First-principles data

[TM] AuCu₄In₃ (space group No. 156): electronic density of states near the Fermi level (within about 0.2 eV) = 0.347 states/eV per atom
[r2SCAN+SOC] In4AlNSb4 (space group R3m): electronic density of states near the Fermi level (within about 0.2 eV) = 0.136 states/eV per atom
[DFT-r2SCAN] Ru3Pt2Ni (space group P3m1): electronic density of states near the Fermi level (within about 0.2 eV) = 1.207 states/eV per atom
[DFT (LDA)] TaNbW₆ (space group No. 123), +1% equibiaxial strain in (001) (remark: doubtful: the k-mesh, or the interpolation on it, may be too coarse): electronic density of states near the Fermi level (within about 0.2 eV) = 0.383 states/eV per atom
[rev-vdW-DF2] PtWSe₄ (space group No. 12): electronic density of states near the Fermi level (within about 0.2 eV) = 0.531 states/eV per atom
[DFT-PBEsol] PtInPb (space group No. 129), constrained to the PtAlIn lattice: electronic density of states near the Fermi level (within about 0.2 eV) = 0.304 states/eV per atom
[r2SCAN+SOC] WPt₂Se₃Te₃ (space group No. 8), P = 4 GPa: electronic density of states near the Fermi level (within about 0.2 eV) = 0.597 states/eV per atom
[TM] Zr₄Ir₂Co (space group No. 166), +2% equibiaxial strain in (0001): electronic density of states near the Fermi level (within about 0.2 eV) = 0.611 states/eV per atom, electron spin polarization in an energy window around EF = 25.52 %, largest local magnetic moment (spin contribution) = 1.249 μ_B
[rMS-RPBEl] NiPt₂Cu₃ (space group No. 47): electronic density of states near the Fermi level (within about 0.2 eV) = 0.647 states/eV per atom, electron spin polarization in an energy window around EF = -34.99 %, largest local magnetic moment (spin contribution) = 0.875 μ_B
[TM] NiIr2Si2 (space group P-3m1), on the lattice of RuIr2Si2: electronic density of states near the Fermi level (within about 0.2 eV) = 0.572 states/eV per atom
[DFT-r2SCAN] orthorhombic copper germanium selenide: electronic density of states near the Fermi level (within about 0.2 eV) = 0.129 states/eV per atom
[DFT-PBEsol] niobium hemicarbide (space group No. 164), under +2.4% shear between [11̄00] and [112̄0]: electronic density of states near the Fermi level (within about 0.2 eV) = 0.487 states/eV per atom, mean carrier speed at the Fermi energy = 2.918 10⁵ m/s, total energy per atom referenced to zero strain = 3.341 meV/atom, shear stress σs = 3.262 GPa
[HISS+SOC] Zr₂Nb₂Ge₃ (space group No. 12), +2.25% equibiaxial strain in (001): electronic density of states near the Fermi level (within about 0.2 eV) = 0.314 states/eV per atom
[DFT-r2SCAN] Cr₄Ga (space group No. 87): electronic density of states near the Fermi level (within about 0.2 eV) = 0.874 states/eV per atom
[r2SCAN+rVV10] CrPt2 (space group Immm), on the lattice of NbPt2: electronic density of states near the Fermi level (within about 0.2 eV) = 1.241 states/eV per atom, mean carrier speed at the Fermi energy = 3.542 10⁵ m/s, electron spin polarization in an energy window around EF = 61.55 %, largest local magnetic moment (spin contribution) = 3.283 μ_B
[DFT-r2SCAN] TaW₂B₄ (space group No. 71), under +2.25% shear between [100] and [010]: electronic density of states near the Fermi level (within about 0.2 eV) = 0.293 states/eV per atom, total energy per atom referenced to zero strain = 4.088 meV/atom, shear stress σs = 5.923 GPa
[DFT (LDA)] ZrIr₂Co (space group No. 123), -1.2% equibiaxial strain in (100) (remark: doubtful: the average over energy may be far from the value at the Fermi level itself, and can even change the other way): electronic density of states near the Fermi level (within about 0.2 eV) = 0.954 states/eV per atom
[DFT-PBEsol] Nb₂Mn (space group No. 139): electronic density of states near the Fermi level (within about 0.2 eV) = 0.543 states/eV per atom, mean carrier speed at the Fermi energy = 5.660 10⁵ m/s, Hill shear modulus = 70.65 GPa, E_Hill = 191.2 GPa, elastic stiffness c11 = 347.9 GPa, elastic stiffness c12 = 157.3 GPa
[DFT-PBEsol] PtCo2CuRuAl5 (space group Cm), -3% uniaxial strain along [010]: electronic density of states near the Fermi level (within about 0.2 eV) = 0.560 states/eV per atom, total energy per atom referenced to zero strain = 8.298 meV/atom, uniaxial stress (+ tensile, − compressive) = -6.142 GPa
[DFT-PBEsol] Ti₃Cu₄ (space group No. 139), ε_[110] = -0.75%, uniaxial: electronic density of states near the Fermi level (within about 0.2 eV) = 0.546 states/eV per atom, electron spin polarization in an energy window around EF = 3.14 %, largest local magnetic moment (spin contribution) = 0.228 μ_B, total energy per atom referenced to zero strain = 0.688 meV/atom, uniaxial stress (+ tensile, − compressive) = -1.701 GPa; vs experiment: unstrained Ti3Cu4 (I4/mmm): ordered moment 0.17 μB (single crystal, for Ti, 5 K, single-crystal neutron diffraction)
[HSE06+D3(BJ)] SnV₂S₅Te (space group No. 156), +1% equibiaxial strain in (0001): electronic density of states near the Fermi level (within about 0.2 eV) = 0.062 states/eV per atom, electron spin polarization in an energy window around EF = 78.34 %, largest local magnetic moment (spin contribution) = 1.392 μ_B
[HSE12] La₃Cu₂Ga₄ (space group No. 12): electronic density of states near the Fermi level (within about 0.2 eV) = 0.403 states/eV per atom
[DFT-HSE06] CrSn2 (space group P6222), -0.75% biaxial strain in the (0001) plane: electronic density of states near the Fermi level (within about 0.2 eV) = 0.413 states/eV per atom, electron spin polarization in an energy window around EF = -14.11 %, largest local magnetic moment (spin contribution) = 3.700 μ_B
[DFT-PBEsol] FeAu3Cu (space group C2/c): electronic density of states near the Fermi level (within about 0.2 eV) = 0.597 states/eV per atom, electron spin polarization in an energy window around EF = -49.58 %, largest local magnetic moment (spin contribution) = 3.072 μ_B
[DFT-r2SCAN] CoAgNi5 (space group R3m): electronic density of states near the Fermi level (within about 0.2 eV) = 1.064 states/eV per atom, electron spin polarization in an energy window around EF = -73.44 %, largest local magnetic moment (spin contribution) = 1.989 μ_B
[SG4] ScAg5 (space group C2/m), +1% biaxial strain in the (010) plane: electronic density of states near the Fermi level (within about 0.2 eV) = 0.480 states/eV per atom
[DFT (LDA)] PdPt₂Al (space group No. 123): electronic density of states near the Fermi level (within about 0.2 eV) = 0.749 states/eV per atom, mean carrier speed at the Fermi energy = 3.809 10⁵ m/s
[DFT-r2SCAN] MnFeNi6 (space group P4/mmm): electronic density of states near the Fermi level (within about 0.2 eV) = 0.472 states/eV per atom, electron spin polarization in an energy window around EF = -39.93 %, largest local magnetic moment (spin contribution) = 3.605 μ_B
[DFT-PBEsol] CoPdGeSi3 (space group R3m): electronic density of states near the Fermi level (within about 0.2 eV) = 0.215 states/eV per atom, Hill shear modulus = 40.94 GPa, E_Hill = 112.6 GPa, elastic stiffness c11 = 217.7 GPa, elastic stiffness c12 = 106.7 GPa, elastic stiffness c13 = 132.8 GPa
[DFT-HSE06] Pb₃HgSe₄ (space group No. 123): electronic density of states near the Fermi level (within about 0.2 eV) = 0.056 states/eV per atom
[optB88-vdW] TiZrSe₂Te₂ (space group No. 12), constrained to the HfZrSe₂Te₂ lattice: electronic density of states near the Fermi level (within about 0.2 eV) = 0.282 states/eV per atom
[DFT (LDA)] Nb2ReTe6 (space group C2/m): electronic density of states near the Fermi level (within about 0.2 eV) = 0.398 states/eV per atom